1. HfTiGe2Si2 in F222, -2.4% biaxial strain in the (001) plane: PBE cell length a 4.923 Å, b 8.420 Å, c-axis lattice parameter 8.996 Å, ρ 7.620 g/cm³, mean NN distance 2.647 Å, minimum distance from Hf to its nearest neighbors 2.672 Å
2. ScCu2InO4 in P2/m, -4.5% uniaxial strain along [100]: PBEsol cell length a 5.409 Å, b 3.299 Å, c-axis lattice parameter 6.035 Å, ρ 5.646 g/cm³, mean NN distance 1.899 Å, minimum distance from O to its nearest neighbors 1.818 Å
3. HfVO<sub>2</sub>S<sub>2</sub> in Cmmm, at 16 GPa: PBEsol cell length a 6.420 Å, b 8.306 Å, c-axis lattice parameter 3.009 Å, ρ 6.739 g/cm³, mean NN distance 2.049 Å, average of the 4 shortest interatomic distances from the V site 1.904 Å
4. TiGe<sub>2</sub>O<sub>6</sub> in C2: PBE cell length a 9.664 Å, b 5.107 Å, c-axis lattice parameter 5.876 Å, ρ 3.313 g/cm³, mean NN distance 1.767 Å, conventional unit-cell parameter β 91.53 °
5. MnCdTe<sub>2</sub> in R3m, at 1 GPa: PBEsol (remark: not the ground state) cell length a 4.492 Å, c-axis lattice parameter 21.67 Å, ρ 5.561 g/cm³, mean NN distance 2.703 Å, minimum distance from Te to its nearest neighbors 2.664 Å, first-shell Te bond distance (max.) 2.790 Å
6. NdZn<sub>2</sub>Ge<sub>2</sub> in I4/mmm, at 0.5 GPa: PBE cell length a 4.166 Å, c-axis lattice parameter 11.30 Å, ρ 7.114 g/cm³, mean NN distance 2.711 Å, average of the 16 shortest interatomic distances from the Nd site 3.364 Å
7. wurtzite magnesium telluride: PBE cell length a 4.607 Å, c-axis lattice parameter 7.499 Å, ρ 3.660 g/cm³, mean NN distance 2.817 Å, minimum distance from Te to its nearest neighbors 2.817 Å, first-shell Te bond distance (max.) 2.822 Å [experiment: a = 4.54, c = 7.395 Å (diffraction), density = 3.86 g/cm³ (wurtzite, calculated density)]
8. Tb<sub>8</sub>FeAl<sub>3</sub> in P6<sub>3</sub>mc: PBE cell length a 10.26 Å, c-axis lattice parameter 6.832 Å
9. InAlO<sub>3</sub> in R-3c: PBEsol cell length a 5.176 Å, c-axis lattice parameter 12.85 Å, ρ 6.344 g/cm³, mean NN distance 1.942 Å
10. TaNbC<sub>2</sub> in P4/mmm: PBE cell length a 3.167 Å, c-axis lattice parameter 4.477 Å, ρ 11.01 g/cm³, mean NN distance 2.239 Å
11. stannic oxide in P6<sub>2</sub>22, at 6 GPa: PBE cell length a 5.262 Å, ρ 4.284 g/cm³, mean NN distance 1.936 Å, average of the 4 shortest interatomic distances from the Sn site 1.936 Å [experiment: SnO2 (cassiterite, P42/mnm) at ambient pressure: density = 7 g/cm³ (synthetic)]
12. Na<sub>4</sub>CuCoF<sub>8</sub> in I4/mcm: PBE+U cell length a 5.668 Å, c-axis lattice parameter 23.86 Å